compound; space group; system; theory; remark; calculated energy gap [eV]; measured
Pb2TiTaO6; P4/mmm; -; HSE06; -; 0.00; -
Cu2ZnGeS4; P-42m; -; HSE06; -; 1.04; Cu2ZnGeS4 (orthorhombic, Pmn21): band gap 2.04 eV
CaAl2S4; I422; +1.6% axial strain in the [100] direction; TASK; -; 4.79; unstrained CaAl2S4 (Fddd): band gap 4.63 eV (single crystal, 300 K, optical energy gap)
Zn9Ni2Au; P4/mmm; -; PBEsol+SOC; -; 0.00; -
Mn2In3; P4/m; -; PBEsol; not the ground state; 0.00; -
In3Al2PSb4; C2; -3% equibiaxial strain in (001); GW (G0W0@r²SCAN); -; 1.26; -
ZrTaV4; I2_12_12_1; -; PBEsol; -; 0.00; -
WMoAs2Br2; P3m1; -1% biaxial strain in the (0001) plane; DSH; -; 0.93; -
Ti3MoB4; R-3m; -; LDA; -; 0.00; -
Hf3Mo4N7; C2/m; -; r²SCAN+SOC; -; 0.00; -
YSc2Se3; P-3m1; fixed YSc2S3 cell; PBEsol; -; 0.00; -
Co5CuTi6; Cmmm; +1% equibiaxial strain in (100); r2SCAN; -; 0.00; -